Calculated properties

1. Ba7Hf(BO3)6 in R-3, rhombohedral: r2SCAN magnitude of the B quadrupole coupling constant 2.53 MHz, highest B NQR frequency 1.30 MHz
2. wurtzite GaP: HSE06 calculated direct band gap 2.17 eV, calculated band gap including spin-orbit coupling 2.14 eV; vs experiment: GaP (P63mc): band gap 2.19 eV (nanostructure, film, 10 K, photoluminescence excitation); GaP (wurtzite, P63mc): band gap 2.13 eV (nanostructure, 4 K)
3. Ba6Te3Se2S in C2/m: r2SCAN+rVV10 shifted to the HSE06 gap calculated energy difference ΔE (absorption onset minus band gap) 0.34 eV, direct absorption onset at α = 10 μm⁻¹ 2.98 eV, α_dir(589 nm) 0.00 per μm, ideal solar cell efficiency η (thickness L = 0.5 μm, direct absorption) 7.6 %
4. ordered Cs0.5Li0.5PuSe2 in Cmcm, orthorhombic: r2SCAN+rVV10 effective hole mass parallel to a 2.5 m_e, c-axis hole effective mass 7.3 m_e
5. Ba2Ag3GaAl4 in P-4m2, tetragonal: r2SCAN Fermi-level density of states 0.53 per eV per atom
6. CuNi2Ti3(PO4)6 in P1, triclinic: r2SCAN+U formation energy per atom -2.47 eV atom⁻¹
7. MgZr3Zn2 in P4/mmm, tetragonal: r2SCAN magnitude of the Zn quadrupole coupling constant 2.90 MHz, highest Zn NQR frequency 0.871 MHz
8. Na2Tl2MnO6 in C2/m, monoclinic: r2SCAN Mn–O nearest-neighbor distance 1.91 Å, Tl–O nearest-neighbor distance 2.26 Å, Na–O nearest-neighbor distance 2.35 Å
9. RhS2 in Pnma, orthorhombic: r2SCAN shifted to the HSE06 gap refractive index na at 589 nm 4.79, index of refraction for b-polarized light (589 nm) 4.67, nc(589 nm) 4.27
10. AgTaWO6 in P-31c, trigonal: r2SCAN zz component of the W electric-field-gradient tensor in its principal axis system 1.20 ×10²¹ V/m², EFG asymmetry parameter η at the W site 0.00, zz component of the O electric-field-gradient tensor in its principal axis system 2.02 ×10²¹ V/m², EFG asymmetry parameter η at the O site 0.22, magnitude of the O quadrupole coupling constant 1.25 MHz, highest O NQR frequency 0.371 MHz
11. RbDyO2 in R-3m, rhombohedral: r2SCAN (remark: 4f levels left out) pressure derivative of the band gap 8.9 meV/GPa, calculated volume deformation potential of the band gap aV -0.78 eV, calculated direct-gap volume deformation potential aV -0.12 eV, bulk modulus 88.6 GPa
12. Cu2HgGeSe3S in Cm, monoclinic: r2SCAN bulk elastic modulus 66 GPa
13. CuFeAtO6 in P42nm, tetragonal: r2SCAN+U ρλ figure of merit along the worst transport axis 156 ×10⁻¹⁶ Ω m²
14. Tl2Np2PuS6 in C2/m, monoclinic: r2SCAN+rVV10 Pu–S nearest-neighbor distance 2.74 Å, Np–S nearest-neighbor distance 2.76 Å, Tl–S nearest-neighbor distance 3.23 Å
15. La2(SO4)3 in C2/c, monoclinic: r2SCAN electron effective mass along the c axis 9.6 m_e, electron effective mass me* along the b direction 41 m_e
16. RbGd(SeO4)2 in C2/m, monoclinic: r2SCAN saturation magnetic polarisation Js 0.36 T